Task: estimate the r²SCAN result for Li2Mg2Hf3N6 (R-3m).
Answer: shear modulus G 136 GPa and modulus of elasticity 324 GPa

Q: What does r²SCAN+rVV10 give for Mg10ZnO10(OH)F (R-3m)?
A: The electron DOS mass is 0.45 m0, the hole density-of-states effective mass is 2.46 m0, the minimum CB to CB+1 separation ΔE_min around the CBM is 1.16 eV, the electron effective mass in the lightest direction is 0.40 m0, the magnitude of the exchange splitting of the conduction band edge is 0.00 eV and the energy of the next band above the CBM at the same k-point, relative to the CBM is 1.17 eV.

Task: estimate the HSE06 result for WPN (No. 62).
Answer: volume per atom 12.2 Å³/atom

Task: estimate the r²SCAN+rVV10 result for Bi3SbS6 (No. 8).
Answer: exfoliation energy per unit area 20.3 meV/Å² and E_exf (no vdW term) 6 meV/Å²

Q: What does HSE06, as a correction to r²SCAN+rVV10 give for a (001)-oriented GaClF2 surface (No. 2)?
A: The IP (HSE06) is 8.84 eV and the depth of the HSE06 conduction band edge below the vacuum level at the most stable surface is 4.21 eV.

Q: What does r²SCAN+rVV10 give for CsBa4Ag4 (No. 59)?
A: The density is 4.90 g/cm^3, the formation energy ΔEcp relative to the most competing phases is 28 meV per atom, the cohesive energy is 2.67 eV per atom and the DOS at the Fermi level is 0.74 per eV per atom.

Q: What does r²SCAN give for a (110)-oriented Ba2GaHfO5F surface (No. 107)?
A: The E_surf is 1.11 J/m2.

Q: What does r²SCAN give for BaMg2Cl6 (No. 162)?
A: The bulk modulus B is 33 GPa.

Q: What does r²SCAN+rVV10 give for LiZnGaS3 (No. 8)?
A: The shear modulus G is 27 GPa and the modulus of elasticity is 70 GPa.

Q: What does r²SCAN give for LaScGeTe (P42/mmc)?
A: The density is 5.58 g/cm^3, the formation energy ΔEcp relative to the most competing phases is 150 meV per atom, the cohesive energy is 4.76 eV per atom and the DOS at the Fermi level is 0.13 per eV per atom.

Q: What does r²SCAN give for TiWN3 (No. 63)?
A: The total magnetic moment per atom is 0.00 μ_B/atom.

Task: estimate the r²SCAN result for K3Na3LiAl3Ge2O12 (P1).
Answer: bulk modulus B 63 GPa

Task: estimate the r²SCAN result for Dy2Ru2Sn (No. 71).
Answer: bulk modulus B 114 GPa

Task: estimate the r²SCAN result for Tl2UO4 (I4/mmm).
Answer: density 8.98 g/cm^3, formation energy ΔEcp relative to the most competing phases 13 meV per atom and cohesive energy 5.26 eV per atom

Task: estimate the r²SCAN+U result for Mg8MnMo15O32 (P-1).
Answer: volume per atom 12.0 Å³/atom

Q: What does HSE06 (on a learned potential's structures, which DFT didn't relax again where its forces were small, with any size correction from that potential's own relaxations, and in HSE06's lattice) give for Gd2TiO5 (Pnma)?
A: The HSE06 diffusion barrier for interstitial copper along the most favourable path is 0.17 eV.

Task: estimate the r²SCAN result for a (110)-oriented FeRh surface (No. 129).
Answer: vacuum work function 4.73 eV

Task: estimate the r²SCAN result for a (21-31)-oriented Ba8As3Te3 surface (No. 146) (remark: on the first side of (21−31), with the saddle 0.03 eV below the gas).
Answer: r²SCAN barrier height Eb for dissociative chemisorption of gaseous NH3 0.00 eV

Q: What does r²SCAN+rVV10 give for MgHgSn2P2 (No. 164)?
A: The density is 6.46 g/cm^3, the cohesive energy is 2.98 eV per atom and the DOS at the Fermi level is 0.296 per eV per atom.

Q: What does r²SCAN+rVV10 give for Hg(OH)F (No. 19)?
A: The shear modulus G is 13 GPa and the modulus of elasticity is 35 GPa.

Experiment gives HgPo (Fm-3m) a volume of 30.52 Å³/atom (diffraction).
Q: What does r²SCAN+rVV10 give for HgPo (F-43m)?
A: The volume per atom is 38.0 Å³/atom.

Experimentally, CaWO4 (scheelite, I41/a) has a density of 6.1 g/cm³ (single crystal).
Q: What does r²SCAN give for CaWO4 (P2/c)?
A: The density is 6.27 g/cm^3 and the cohesive energy is 6.41 eV per atom.

Q: What does HSE06 give for antiperovskite Ca3SnO?
A: The calculated electronic band gap is 0.37 eV.

Task: estimate the r²SCAN, against HSE06's band edges result for interstitial F in AlTiO2(AsO4) (C2).
Answer: donor CTL below the CB minimum 2.59 eV, distance of the deepest charge transition level from the closer band edge 1.96 eV and acceptor level above the VBM 1.96 eV